ilmenite-type MgGeO3 (R-3): calculated and measured properties

Longitudinal speed of sound
- calculated, DFT-PBEsol: 7.947 km/s
- calculated, PET-MAD-S 1.6+D3(BJ) (machine-learned potential): 8.127 km/s
- calculated, r2SCAN+D3(BJ): 8.245 km/s
- calculated, SevenNet-0 (machine-learned potential): 7.673 km/s
- calculated, rigid-ion Morse (force field): 7.992 km/s
- calculated, DFT-PBE: 7.753 km/s
- calculated, DFT (LDA): 8.047 km/s
- calculated, PET-MAD-S 1.6 (machine-learned potential): 8.068 km/s
- calculated, PET-OMAD-S (machine-learned potential): 7.816 km/s
- calculated, PET-OMat-S (machine-learned potential): 7.718 km/s
- calculated, DFT-r2SCAN: 8.18 km/s
- calculated, r2SCAN+rVV10: 8.233 km/s
- calculated, PBE+D3(BJ): 7.782 km/s
- experiment: 7.97 km/s (ilmenite structure, polycrystal)

Volume
- calculated, PET-OMat-S (machine-learned potential): 10.1 Å³/atom
- calculated, SevenNet-0 (machine-learned potential): 10.1 Å³/atom
- calculated, revPBE: 10.53 Å³/atom
- calculated, PBE0: 9.67 Å³/atom
- calculated, DFT-HSE06: 9.671 Å³/atom
- calculated, PET-OMat-S+D3(BJ) (machine-learned potential): 9.88 Å³/atom
- calculated, optB88-vdW: 10.22 Å³/atom
- calculated, DFT-PBE: 10.09 Å³/atom
- calculated, PBEsol+D3(BJ): 9.826 Å³/atom
- calculated, AFQMC on the volume (with the RPA's size correction): 9.71 Å³/atom
- calculated, OFR2: 9.718 Å³/atom
- calculated, DFT (LDA): 9.504 Å³/atom
- calculated, DFT-PBEsol: 9.778 Å³/atom
- calculated, DFT-r2SCAN: 9.696 Å³/atom
- experiment: 9.67 Å³/atom (diffraction)

Lattice constant a
- calculated, DFT-PBE: 5.011 Å
- calculated, DFT-PBEsol: 4.962 Å
- calculated, DFT-HSE06: 4.936 Å
- calculated, DFT (LDA): 4.919 Å
- calculated, rev-vdW-DF2: 4.984 Å
- calculated, r2SCAN+D3(BJ): 4.931 Å
- calculated, DFT-r2SCAN: 4.945 Å
- experiment: 4.938 Å (diffraction)
- experiment: 4.936 Å (ilmenite, high-pressure form)

Transverse speed of sound
- calculated, r2SCAN+D3(BJ): 4.702 km/s
- calculated, PET-OMat-S (machine-learned potential): 4.358 km/s
- calculated, DFT-r2SCAN: 4.662 km/s
- calculated, PET-OMAD-S (machine-learned potential): 4.395 km/s
- calculated, PBE+D3(BJ): 4.455 km/s
- calculated, PET-MAD-S 1.6+D3(BJ) (machine-learned potential): 4.656 km/s
- calculated, PET-MAD-S 1.6 (machine-learned potential): 4.625 km/s
- calculated, r2SCAN+rVV10: 4.688 km/s
- calculated, DFT-PBE: 4.397 km/s
- calculated, SevenNet-0 (machine-learned potential): 4.194 km/s
- calculated, DFT (LDA): 4.584 km/s
- calculated, rigid-ion Morse (force field): 4.34 km/s
- calculated, DFT-PBEsol: 4.502 km/s
- experiment: 4.21 km/s (ilmenite structure, polycrystal)

Lattice constant c
- calculated, r2SCAN+D3(BJ): 13.67 Å
- calculated, DFT (LDA): 13.61 Å
- calculated, rev-vdW-DF2: 13.8 Å
- calculated, DFT-HSE06: 13.74 Å
- calculated, DFT-r2SCAN: 13.73 Å
- calculated, DFT-PBEsol: 13.76 Å
- calculated, DFT-PBE: 13.93 Å
- experiment: 13.741 Å (298 K, X-ray powder diffraction)
- experiment: 13.76 Å (ilmenite)
- experiment: 13.743 Å (diffraction)

Highest zone-center phonon (calculated without LO-TO splitting)
- calculated, PET-OMAD-S (machine-learned potential): 682.2 cm⁻¹
- calculated, DFT-PBE: 665.1 cm⁻¹
- calculated, DFT-PBEsol: 686.4 cm⁻¹
- calculated, DFT (LDA): 706.2 cm⁻¹
- calculated, MACE-MPA-0 (machine-learned potential): 661.6 cm⁻¹
- calculated, DFT-r2SCAN: 714 cm⁻¹
- calculated, r2SCAN+D3(BJ): 721.9 cm⁻¹
- calculated, r2SCAN+U: 714 cm⁻¹
- calculated, rev-vdW-DF2: 682.5 cm⁻¹
- calculated, MACE-MPA-0+D3(BJ) (machine-learned potential): 679.6 cm⁻¹
- calculated, r2SCANh: 730 cm⁻¹
- calculated, DFT-HSE06: 724 cm⁻¹
- calculated, rigid-ion Morse (force field): 864.3 cm⁻¹
- calculated, r2SCAN+D3(BJ)-ATM: 719.4 cm⁻¹
- experiment: 722 cm⁻¹ (powder, Raman and infrared spectroscopy)
- experiment: 719 cm⁻¹ (powder, 293 K, Raman spectroscopy)